crystal	symmetry	method	orientationally averaged static dielectric constant ε(0)	average polar optical phonon energy ħω_po [meV]	average phonon energy [meV]	measured
rhombohedral ordered ZnSe0.5S0.5	R3m	DFT-r2SCAN	9.1	36	23	-
monoclinic MgInF5	C2/c	DFT-r2SCAN	7.0	48	36	-
monoclinic Y2SiO5	P21/c	DFT-r2SCAN	12.9	66	51	Y2SiO5 (C2/c): static permittivity = 11.47 (greatest principal value, infrared generalized ellipsometry)
trigonal Ba2(BO3)I	P-3m1	DFT-r2SCAN	9.1	35	42	-
orthorhombic ordered Sn0.75Ge0.25O2	Immm	DFT-r2SCAN	12.0	74	50	-
boron subarsenide (B6As)	-	DFT-r2SCAN	7.8	47	81	-
cubic Ba2ZnTeO6	Fm-3m	DFT-r2SCAN	18.2	55	37	-
cubic ordered Ga0.25Al0.75As	P-43m	DFT-r2SCAN	10.9	44	28	-
monoclinic Na3In(PO4)2	C2/m	DFT-r2SCAN	11.2	46	53	-
cubic ordered Ga0.25Al0.75P	P-43m	DFT-r2SCAN	10.0	58	37	-
otavite (CdCO3)	-	DFT-r2SCAN	9.6	43	66	-
BiGaO3	Pcca	DFT-r2SCAN	30.2	41	39	-
orthorhombic-I HfO2	-	DFT-r2SCAN	20.1	79	46	HfO2 (phase not stated): static permittivity = 25 (298 K)
monoclinic Cu2GeS3	-	DFT-r2SCAN	13.9	37	26	-
cubic ordered Cd0.25Zn0.75Te	P-43m	DFT-r2SCAN	10.4	24	15	-
wurtzite-derived CdGeN2	-	DFT-r2SCAN	11.3	72	47	-
orthorhombic Cu3PSe4	Pmn21	DFT-r2SCAN	13.8	26	20	-
Ruddlesden-Popper Sr2TiO4	I4/mmm	DFT-r2SCAN	49.1	76	37	static permittivity = 39.41 (tetragonal Ruddlesden-Popper n=1, ceramic, Hakki-Coleman dielectric resonator)